## lithium titanium molybdenum oxide (Li2TiMoO6) (#123)
CHGNet 0.3.0 (machine-learned potential) results
remark: without LO-TO splitting
highest-frequency Γ mode without LO–TO splitting: 760 cm⁻¹

## ordered CdS0.5Se0.5 (#160), biaxially strained by +1.5% in the (0001) plane, cell otherwise fixed
PBE+D3 results
remark: without LO-TO splitting
highest-frequency Γ mode without LO–TO splitting: 249 cm⁻¹

## tantalum sulfide (Ta2S5) (#12)
PET-OMAD-S (machine-learned potential) results
remark: doubtful: it relaxed to a cell whose proportions differ from the given one's by over 8%; without LO-TO splitting
highest-frequency Γ mode without LO–TO splitting: 427 cm⁻¹

## Zn2SeTe (P3m1)
PBEsol+D3 results
remark: without LO-TO splitting
highest-frequency Γ mode without LO–TO splitting: 224 cm⁻¹

## hcp Cu, under biaxial strain of -1.2% in the (11-20) plane
PBE results
remark: without LO-TO splitting
highest-frequency Γ mode without LO–TO splitting: 280 cm⁻¹

## Ca-Ag compound CaAg5 (#191)
AM05 results
remark: without LO-TO splitting
highest-frequency Γ mode without LO–TO splitting: 224 cm⁻¹

## indium silver oxide (InAgO) (#15)
PBEsol results
remark: without LO-TO splitting
highest-frequency Γ mode without LO–TO splitting: 440 cm⁻¹

## NiTi (P21/m), -3% biaxial strain in the (010) plane
PET-MAD-S 1.6 (machine-learned potential) results
remark: without LO-TO splitting
highest-frequency Γ mode without LO–TO splitting: 264 cm⁻¹

## 2H-MoTe2 (P63/mmc), at 1.5 GPa
LDA results
remark: without LO-TO splitting
highest-frequency Γ mode without LO–TO splitting: 295 cm⁻¹
measured: MoTe2 (P63/mmc) at ambient pressure: highest zone-centre phonon 290 cm⁻¹ (micro-Raman)

## ordered Zr0.5Ti0.5N (#123), biaxially strained by -2.4% in the (001) plane, cell otherwise fixed
PET-OMAD-S (machine-learned potential) results
remark: without LO-TO splitting
highest-frequency Γ mode without LO–TO splitting: 648 cm⁻¹

## Cu3Au-type Pt3In
PET-OMat-S (machine-learned potential) results
remark: without LO-TO splitting
highest-frequency Γ mode without LO–TO splitting: 175 cm⁻¹

## CoZnSi2As2 (R3m)
MACE-MPA-0 (machine-learned potential) results
remark: doubtful: it relaxed to a cell whose proportions differ from the given one's by over 8%; without LO-TO splitting
highest-frequency Γ mode without LO–TO splitting: 256 cm⁻¹